Simulation summary

Ti2Ta3Ru5 (R-3m); DFT-PBE; density 12.29 g/cm³; energy above competing phases 9 meV/atom; cohesive energy 7.36 eV/atom; states at Fermi level 1.19 per eV per atom
HgIn2Te4 (I-42m); DFT-r2SCAN; energy of formation -0.41 eV per atom
HoCrWO6 (Pna21); r²SCAN+U (remark: 4f moments left out); net moment 0.00 μB per atom
Eu2BeGe3 (No. 191); DFT-r2SCAN; density 6.88 g/cm³; cohesive energy 3.92 eV/atom; states at Fermi level 0.42 per eV per atom
Cs2Co3Cl8 (No. 65); r²SCAN+U+rVV10 fit to orders; Curie-Weiss temperature by the fit to orders -260 K
CaRu2Ge2 (P4/nmm); DFT-r2SCAN; net moment 0.00 μB per atom
CuMn2F6 (No. 3); r²SCAN+U; largest atomic moment 4.30 μB; magnetisation 0.94 T; lead of parallel spins over the best other order -43 meV per magnetic atom
Li2RhGa (No. 216); DFT-PBE; volume 13.5 Å³ per atom [measured: volume = 13.72 Å³/atom (diffraction)]
Ca4Ni3C5 (No. 12); DFT-PBE; density 3.48 g/cm³; energy above competing phases -24 meV/atom; cohesive energy 5.29 eV/atom; states at Fermi level 0.22 per eV per atom
manganese(IV) oxide (No. 60); r²SCAN+U; shear modulus 144.7 GPa; Young's modulus 359 GPa
Li7Sn3 (P21/m); DFT-r2SCAN; volume 18.2 Å³ per atom [measured: volume = 18.36 Å³/atom (diffraction)]
YNi2P2 (I4/mmm); DFT-r2SCAN; calculated band gap 0.00 eV
Hf4B2Te3 (R3m); r²SCAN+rVV10; energy of formation -0.81 eV per atom
BaPtC2 (No. 123); DFT-r2SCAN; volume 22.6 Å³ per atom
BaLaScTcO6 (No. 146); DFT-r2SCAN; largest atomic moment 1.65 μB; magnetisation 0.00 T; lead of parallel spins over the best other order -31 meV per magnetic atom
TaIr2Ge2 (No. 58); DFT-r2SCAN; energy of formation -0.50 eV per atom
AuCu3-type UIn3, NSP calculation; DFT-r2SCAN; bulk modulus 80 GPa
tau-manganese aluminum (No. 123); DFT-r2SCAN; density 4.90 g/cm³; energy above competing phases -66 meV/atom; cohesive energy 3.73 eV/atom; states at Fermi level 0.36 per eV per atom [measured: MnAl (τ (L1_0), P4/mmm): density = 5.2 g/cm³]
RbZnScTe3 (No. 63); r²SCAN+rVV10; energy of formation -1.17 eV per atom
hafnium mononitride (No. 166); DFT-r2SCAN; energy of formation -1.88 eV per atom [measured: HfN (Fm-3m): formation enthalpy = -374 kJ/mol, or -1.938 eV/atom (298 K)]
Ba2AuSb (No. 225); r²SCAN+rVV10; volume 34.4 Å³ per atom
Na2CdGe2S6 (Cc); r²SCANh; energy of formation -0.84 eV per atom
BaGaSiH (P3m1); DD-RSH-CAM with spin-orbit coupling; calculated band gap 0.95 eV
KAg3F3 (No. 162); the learned potential PET-MAD, at its own relaxed structure and not DFT's; volume in a learned potential, at its own relaxed structure 16.42 Å³ per atom; formation energy in a learned potential, at its own relaxed structures -1.509 eV per atom; energy above rivals in a learned potential, at its own relaxed structures 35 meV per atom
MgP2O6 (C2); DFT-r2SCAN; energy of formation -2.55 eV per atom
MgAgGe (No. 129); DFT-PBE; energy of formation -0.11 eV per atom
Na3Cu2Fe2O8 (No. 6); r²SCAN+U; energy of formation -1.34 eV per atom
RbRh2As2 (No. 139); r²SCAN+rVV10; volume 22.1 Å³ per atom
K3W5O15 (No. 127); DFT-r2SCAN (remark: the magnetic order is undecided); net moment 0.02 μB per atom
FeRh2Cu (No. 225); DFT-r2SCAN; volume 13.0 Å³ per atom
BeInI4 (P222); r²SCAN+rVV10; density 4.32 g/cm³; energy above competing phases 50 meV/atom; cohesive energy 2.62 eV/atom
NiAs-type PtPb; DFT-r2SCAN; energy of formation -0.31 eV per atom [measured: formation enthalpy = -69.39 kJ/mol (high-temperature direct synthesis calorimetry)]